{"compound": "Rb2Li2SeS", "space_group": "P21/m", "system": "neutral Se_i defect, relative to the pure elements, supercell of 24 atoms", "method": "PBEsol", "energy of formation [eV]": 1.0}
{"compound": "In2GaTe2Se", "space_group": "P3m1", "method": "r2SCAN", "cell length a [Å]": 4.266, "lattice parameter c [Å]": 10.37}
{"compound": "(10-10) hexagonal InN surface", "system": "9.2 Å slab", "method": "HSE06", "IP [eV]": 5.7}
{"compound": "zinc-blende SnGe", "system": "In_Sn defect, 25% In doping", "method": "r2SCAN", "density of states N(E) averaged over approximately E_F ± 0.4 eV [states/eV per atom]": 0.304}
{"compound": "SrCaCd4P4", "space_group": "C2/m", "system": "neutral v_P defect (next to 2 Ca, 4 Cd and 1 Sr), 30 atoms/cell", "method": "PBEsol", "calculated largest energy gap near the Fermi level [eV]": 0.526, "calculated energy gap between occupied and unoccupied states [eV]": 0.000}
{"compound": "Si3GeO8", "space_group": "P1", "system": "neutral Ge_Si defect (site 2 of 3), relative to the pure elements, supercell of 24 atoms", "method": "r2SCAN+rVV10", "energy of formation [eV]": 3.8}
{"compound": "BiSb3Se3Te3", "space_group": "Cm", "system": "atomically thin sheet, 1 ML", "method": "PET-OMAD-S+D3(BJ) (machine-learned potential)", "cleavage energy [J/m²]": 0.7}
{"compound": "MoW3Te8", "system": "atomically thin sheet", "method": "LDA", "remark": "doubtful: the cell and its end members may not have kept one structure", "mixing enthalpy ΔH_mix with respect to MoTe2 and WTe2 in the same 2D structure [meV atom⁻¹]": -0.813}
{"compound": "(100) CsRb4Ca2As3 surface", "space_group": "I4/mmm", "system": "8.2 Å slab", "method": "PBE", "avg. NN distance r_NN [Å]": 3.305, "film thickness measured between the outermost atomic centers [Å]": 7.704, "minimum interatomic distance [Å]": 2.844}
{"compound": "(11-20) GaAlN2 surface", "space_group": "P3m1", "system": "9.5 Å slab", "method": "HSE06@PBE", "electron affinity χ [eV]": 3.2}
{"compound": "(10-10) CoSe surface", "space_group": "P63/mmc", "system": "9.2 Å slab", "method": "PBE", "vacuum work function [eV]": 4.7}
{"compound": "frohbergite (FeTe2)", "system": "(001) slab, 5.8 Å slab", "method": "PBEsol", "remark": "doubtful", "density of states N(E) averaged over approximately E_F ± 0.2 eV [states/eV per atom]": 0.777, "spin polarization near the Fermi level [%]": -19.53, "largest on-site spin moment [μB]": 1.817}
{"compound": "ZrSe2", "space_group": "P-3m1", "system": "Lu substituting for Zr, under +0.75% of biaxial strain in the (0001) plane, 25% Lu", "method": "PBE+D3(BJ)", "cell length a [Å]": 3.768, "lattice parameter c [Å]": 5.983, "average bond length at the dopant site (6 nearest neighbors) [Å]": 2.753, "lattice volume change on a per-atom basis [%]": -0.576}
{"compound": "C54 TiGe2", "space_group": "Fddd", "system": "(010) surface, 4.3 Å film", "method": "optB88-vdW", "remark": "doubtful: it includes the strain energy of another functional's geometry", "surface energy [J/m²]": 1.4}
{"compound": "α-Si3N4", "space_group": "P31c", "method": "HSE06@PBE", "calculated largest energy gap near the Fermi level [eV]": 6.131, "calculated energy gap between occupied and unoccupied states [eV]": 6.131, "expt.": "optical gap 5.6 eV (powder, diffuse reflectance edge)"}
{"compound": "In3Al2P5", "space_group": "R3m", "method": "PBEsol", "calculated minimum direct energy gap [eV]": 1.076, "expt.": "In3Al2P5 (alloy, P63mc): band gap 2.23 eV (nanostructure, 300 K, photoluminescence)"}
{"compound": "PbCdTe2", "space_group": "P1", "system": "neutral v_Cd defect (site 3 of 3), relative to the pure elements, supercell of 24 atoms", "method": "SevenNet-0 (machine-learned potential)", "energy of formation [eV]": 0.7}
{"compound": "In3Ga2AlP6", "space_group": "P3m1", "system": "neutral v_P defect (site 5 of 6), relative to the pure elements, supercell of 36 atoms", "method": "PBE", "remark": "doubtful: it includes the strain energy of another functional's geometry", "energy of formation [eV]": 1.9}
{"compound": "(11-20) GaAl3P3As surface", "space_group": "R3m", "system": "3.9 Å slab", "method": "LDA", "surface energy [J/m²]": 0.8}
{"compound": "Y3In2Al2GaN8", "space_group": "Cm", "method": "PBEsol", "V/N [Å³ per atom]": 12}
{"compound": "Sc2InAlN4", "space_group": "R-3m", "method": "PBEsol", "remark": "without LO-TO splitting", "ω_max(Γ) [cm⁻¹]": 673}
{"compound": "Ti2CTe2", "space_group": "I4/mmm", "system": "As substituting for Te, 1 in 10", "method": "SevenNet-l3i5 (machine-learned potential)", "remark": "doubtful: it includes the strain energy of another functional's geometry", "substitution energy [eV]": 1.0}
{"compound": "Ba2ZrTiO6", "space_group": "Fm-3m", "system": "neutral v_Zr defect, 40 atoms/cell", "method": "PBE", "average displacement of first-nearest-neighbor atoms away from the defect site [Å]": 0.128, "largest host-atom relaxation distance [Å]": 0.136}
{"compound": "(010) SnSiO4 surface", "space_group": "Cmmm", "system": "6.5 Å slab", "method": "PBE", "calculated minimum direct energy gap [eV]": 1.598}